Crystal  Symmetry  System  Theory  Remark  Result  experiment
Sb2SeTe2  -  sheet  r2SCAN+D3(BJ)  doubtful  ionization potential 5.0 eV  -
AsBrCd2  P3m1  (0001)-plane biaxial strain: +1%  PBEsol  -  cell parameter a 4.487 Å; lattice parameter c 7.072 Å; density 5.112 g cm⁻³; ⟨dNN⟩ 2.638 Å; shortest Cd nearest-neighbour distance 2.540 Å; largest Cd–ligand distance in the first coordination shell 2.596 Å  -
O8SSi3  C2  -  PBEsol  doubtful  hole conductivity effective mass (directional harmonic mean) 4.445 m0  -
cubic strontium titanate  -  (111)-plane biaxial strain: -4.5%  PBEsol  -  average electron effective mass 0.49 m0  SrTiO3 (Pm-3m): electron mass = 1.8 mₑ (roughly, a density-of-states mass, at light doping, below 9 K, from the electronic specific heat, on Nb-doped single crystals)
Au3TaS2Te2  Cmm2  -  MACE-MPA-0 (machine-learned potential)  -  heat of formation -0.3 eV atom⁻¹  -
MnP-type platinum monogermanide  -  -  LDA  -  density of states N(E) averaged over approximately EF ± 0.2 eV 0.259 states/eV per atom  -
rhombohedral barium titanate  -  (0001)-plane biaxial strain: +1%  PBE  -  strain energy per atom 1.991 meV per atom; average in-plane normal stress (+ tensile, − compressive) 2.609 GPa  -
beta-GaAlO3  C2/m  +2.4% biaxial strain in the (010) plane, other dimensions held  PBE+D3  -  calculated bandgap 2.5 eV  GaAlO3 (alloy, R-3c): band gap = 6.45 eV (film, XPS energy-loss onset)